r²SCAN+rVV10 predicts that IrTi2 (I4/mmm) has an atomic volume of 15.2 A^3/atom.
r²SCAN+SOC predicts that ordered In0.25Al0.75Sb0.25As0.75 (P3m1) (-3% biaxial strain in the (10-10) plane) has an atomic volume of 24.8 A^3/atom.
r²SCAN+rVV10 predicts that ordered Sn0.6Ge0.4S2 (P-3m1) (-2.4% biaxial strain in the (0001) plane) has an atomic volume of 21.1 A^3/atom.
EAM (force field) predicts that Zr2Al (I4/mcm) (+3% uniaxial strain along [100]) has an atomic volume of 21.4 A^3/atom.
HSE06 predicts that PbSn2Si5 (P-42m) (-0.75% uniaxial strain along [001]) has an atomic volume of 25.6 A^3/atom.
MACE-MPA-0 (machine-learned potential) predicts that CuMgO2 (P4/mmm) has an atomic volume of 10.5 A^3/atom.
r²SCAN+SOC gives Pb3SnS3Se (Pmmm) an atomic volume of 26.6 A^3/atom.
Experimentally, GaNiLa (P21/c) has a volume of 20.64 Å³/atom (diffraction). optB88-vdW gives GaNiLa (P4/nmm) an atomic volume of 20.1 A^3/atom.
r2SCAN predicts that AgNa4I5 (Immm) has an atomic volume of 32.6 A^3/atom.
HSE06 predicts that SnNiBaSb (Cmcm) has an atomic volume of 26.0 A^3/atom.
PBEsol predicts that Rh2ZnIn (P4/mmm) (-1% biaxial strain in the (110) plane) has an atomic volume of 14.5 A^3/atom.
LDA predicts that Hf2Ge (I4/mcm) (-0.5% uniaxial strain along [110]) has an atomic volume of 18.3 A^3/atom.
r2SCAN predicts that BeS (P42/mnm) (+1.5% biaxial strain in the (001) plane) has an atomic volume of 15.5 A^3/atom.
PBEsol predicts that Co2TaTiSi2 (Amm2) (-1.2% biaxial strain in the (010) plane) has an atomic volume of 12.8 A^3/atom.
vdW-DF-cx gives C14 zirconium dialuminide an atomic volume of 17.5 A^3/atom.
Measurements on ZnTe (P63mc) find a volume of 27.59 Å³/atom (diffraction). SOGGA gives hexagonal zinc telluride (P6_3mc) an atomic volume of 27.6 A^3/atom.
r²SCAN+rVV10 gives SnTlScBr6 (P312) (+1.5% uniaxial strain along [1-100]) an atomic volume of 34.8 A^3/atom.
HSE06+D3(BJ) gives InOCl (Pmmn) an atomic volume of 18.9 A^3/atom.
TM gives ordered Mg0.75Zn0.25O (P4/mmm) (-4.5% uniaxial strain along [100]) an atomic volume of 9.2 A^3/atom.
PET-MAD-S 1.6 (machine-learned potential) predicts that Mg5ZnO6 (P4/mmm) (+2% biaxial strain in the (001) plane) has an atomic volume of 9.6 A^3/atom.
PET-OMat-S (machine-learned potential) predicts that aluminum telluride (Al2Te3) (Cc) has an atomic volume of 33.1 A^3/atom.
HSEsol gives Ti3Co2PtGe3 (R32) an atomic volume of 13.9 A^3/atom.
SG4 predicts that W6TaTi (Amm2) has an atomic volume of 15.9 A^3/atom.
PBEsol predicts that IrZrBa (P4/nmm) has an atomic volume of 26.9 A^3/atom.
r²SCAN+rVV10 predicts that NiAu3 (I4/mmm) has an atomic volume of 15.6 A^3/atom.
HSE06+D3(BJ) predicts that Hf3SSe2Te3 (P3m1) (-1.5% biaxial strain in the (0001) plane) has an atomic volume of 24.8 A^3/atom.
optPBE-vdW gives Co4NbSc (F-43m) an atomic volume of 13.0 A^3/atom.
r2SCAN predicts that ordered Ga0.25Al0.75Sb (Pmm2) has an atomic volume of 29.3 A^3/atom.
r²SCAN-L gives antiperovskite AlLa3N (Pm-3m) an atomic volume of 26.4 A^3/atom.
HSE06 gives ordered Cs0.4Li0.6At (C2/m) (+2.4% biaxial strain in the (100) plane) an atomic volume of 44.2 A^3/atom.
r2SCAN gives Tl3NbO4 (Imm2) (at 6 GPa) an atomic volume of 18.3 A^3/atom.
Experimentally, Sn2Au (Pbca) has a volume of 23.88 Å³/atom (diffraction). r2SCAN gives Sn2Au (R-3m) an atomic volume of 25.3 A^3/atom.